Calculated properties

crystal	space group	method	remark	result	expt.
HfZrAsP	R3m	r²SCAN	-	computed E_gap 0.00 eV	-
Sn2Bi2S5 (tin bismuth sulfide)	Cm, monoclinic	r²SCAN	-	D_calc 5.524 g/cm³; nearest-neighbor distance averaged over all atoms 2.668 Å; lattice parameter a 13.08 Å; b lattice parameter 5.700 Å; cell parameter along the c axis 9.180 Å; β angle of the conventional unit cell 134.2 degrees	-
MgZr4Cu intermetallic	P4/mmm, tetragonal	r2SCAN+SOC	-	formation energy -0.07 eV atom⁻¹	-
1T-PdSe2	-	HISS	without LO-TO splitting	top zone-centre optical mode 266 cm⁻¹	PdSe2 (orthorhombic puckered pentagonal layered, Pbca): highest zone-centre phonon 271.5 cm⁻¹ (300 K, Raman)